First-principles data

Calculations on monoclinic Ba6In2O in C2/m, No. 12 with r2SCAN+rVV10 yield an elongation of the equilibrium crystal habit of 1.01, a Wulff shape flatness of 1.09, a percentage of total facet area from the dominant form in the equilibrium morphology of 33 %, an area-averaged γ of the equilibrium crystal shape (ECS) of 0.50 J m-2, an E_form (5 nm NP) of -0.777 eV per atom and a sphericity (Wulff construction) of 0.93.

With DFT (r2SCAN), we obtain for Sc3CO2 in Fddd a cell volume per atom of 11.6 Å3/atom.

With DFT (r2SCAN), we obtain for ilmenite-type AgSbO3 a volumetric mass density of 6.66 g/cm3, an energy relative to the most stable decomposition products of 16 meV per atom and a cohesive energy per atom of 3.89 eV per atom.

In the lab, WO2 (P21/c) shows a volume of 11.09 Å³/atom (diffraction). Calculations on monoclinic WO2 in P2_1, No. 4 with r2SCAN+U yield a cell volume per atom of 10.9 Å3/atom.

With DFT (r2SCAN), we obtain for the (131) surface of orthorhombic HoSnGe in Cmcm, No. 63 a γ_surf of 0.98 J m-2.

Calculations on the (011) surface of orthorhombic Pt4Cu2ZnAl in Cmmm, No. 65 with DFT (r2SCAN) (remark: on (011), with the saddle 0.23 eV below the gas) yield a r²SCAN barrier height Eb for dissociative chemisorption of gaseous H2O of 0.00 eV.

With DFT (r2SCAN), we obtain for PtGaSi in R-3m a cell volume per atom of 16.6 Å3/atom.

Calculations on Na2Te in Fm-3m with r2SCAN+rVV10 yield a total magnetic moment per atom of 0.00 μB per atom.

Calculations on rhombohedral AsTe3 in R-3m, No. 166 with r2SCAN+rVV10 yield a cell volume per atom of 29.5 Å3/atom.

With r2SCAN with the RPA's correction, we obtain for a neutral O vacancy in delafossite AgScO2 in R-3m, No. 166 a formation energy of a neutral O vacancy including the random phase approximation correction of 4.93 eV.

Calculations on rhombohedral HfTi3C4 in R-3m, No. 166 with DFT (r2SCAN) yield a formation energy per atom of -0.97 eV per atom.

With DFT (r2SCAN), we obtain for tetragonal KNaUSiO6 in P4_2/m, No. 84 a total magnetic moment per atom of 0.00 μB per atom.

Calculations on trigonal GeSb4Te4 in P-3m1, No. 164 with r2SCAN+D4 yield a K0 of 33 GPa.

With DFT (r2SCAN), we obtain for monoclinic InSiO2(AsO4) in C2, No. 5 a total magnetic moment per atom of 0.00 μB per atom.

Calculations on Sc2Co3Al9 in C2/c with DFT (r2SCAN) yield a volumetric mass density of 4.13 g/cm3, an energy relative to the most stable decomposition products of -32 meV per atom, a cohesive energy per atom of 4.43 eV per atom and an electronic density of states at the Fermi level N(EF) of 0.42 per eV per atom.

Calculations on the (111) surface of triclinic Mg2Hf5O12 in P-1, No. 2 (against: GaAs) with DFT (r2SCAN) yield a depth of the valence band maximum below the vacuum level in semilocal DFT of 7.27 eV and a semi-local DFT electron affinity (EA) of 2.10 eV.

With DFT (r2SCAN), we obtain for CuMnS2 in Cm a cell volume per atom of 17.4 Å3/atom.

With DFT (r2SCAN), we obtain for cubic Pt3In3Sn4 in Im-3m, No. 229 a formation energy per atom of -0.40 eV per atom.

Calculations on orthorhombic Pb3Al4O9 in Cmm2, No. 35 with a calculation of effective masses (r2SCAN on HSE06's structure, without spin-orbit coupling) yield an electron DOS mass of 0.41 mₑ, a DOS effective mass md* for holes of 2.57 mₑ, an avg. mh* of 2.62 mₑ, a smallest vertical gap to the next band up among states near the conduction band edge of 0.41 eV, an electron effective mass in the lightest direction of 0.37 mₑ and a largest principal value of the conduction-band effective mass tensor of 0.46 mₑ.

With DFT (r2SCAN), we obtain for tetragonal Ir2Zn2Al in I4/mmm, No. 139 a shear modulus of 103 GPa and a modulus of elasticity of 264 GPa.

Calculations on the (011) surface of orthorhombic Zr2SiAsSe2 in Pmmm, No. 47 with DFT (r2SCAN) yield a work function of 5.05 eV.

Calculations on tetragonal Mg3ZnS4 in I-42m, No. 121 with DFT (r2SCAN) yield an optical dielectric constant calculated with r2SCAN of 4.12.

With hybrid DFT (HSE06), we obtain for triclinic CuAlMo2O8 in P-1, No. 2 a computed smallest direct band-gap energy Eg,dir of 3.75 eV and a computed band gap in the presence of spin-orbit coupling of 3.57 eV.

Calculations on orthorhombic MnTi2O5 in Cmcm, No. 63 with DFT (r2SCAN) yield a total magnetic moment per atom of 0.00 μB per atom.

With DFT (r2SCAN), we obtain for monoclinic BaPa2O6 in C2/m, No. 12 a formation energy per atom of -3.79 eV per atom.

With r2SCAN+rVV10, we obtain for La3YTe6 in R3 a shear modulus of 11 GPa and a modulus of elasticity of 30 GPa.

With DFT (r2SCAN), we obtain for tetragonal Ba2Ru2Cu4P5 in I4/mmm, No. 139 a K0 of 88 GPa.

Calculations on hexagonal SrMgO2 in P6_3/mmc, No. 194 with hybrid DFT (HSE06) yield a formation energy per atom of -2.56 eV per atom.

In experiments on AgAsS2 (R-3), the volume is 21.44 Å³/atom (diffraction). With r2SCAN+rVV10, we obtain for triclinic AgAsS2 in P-1, No. 2 a cell volume per atom of 21.8 Å3/atom.

Calculations on the (20-21) surface of hexagonal Hf3Sn in P6_3/mmc, No. 194 with DFT-PBEsol yield a γ_surf of 1.73 J m-2.

With DFT (r2SCAN), we obtain for the (110) surface of Mg2Ta2Mo3N8 in Cmcm (remark: may be polar) a γ_surf of 2.68 J m-2.

Calculations on the (100) surface of monoclinic K3NaRu2O8 in C2/c, No. 15 with DFT (r2SCAN) yield a γ_surf of 0.37 J m-2.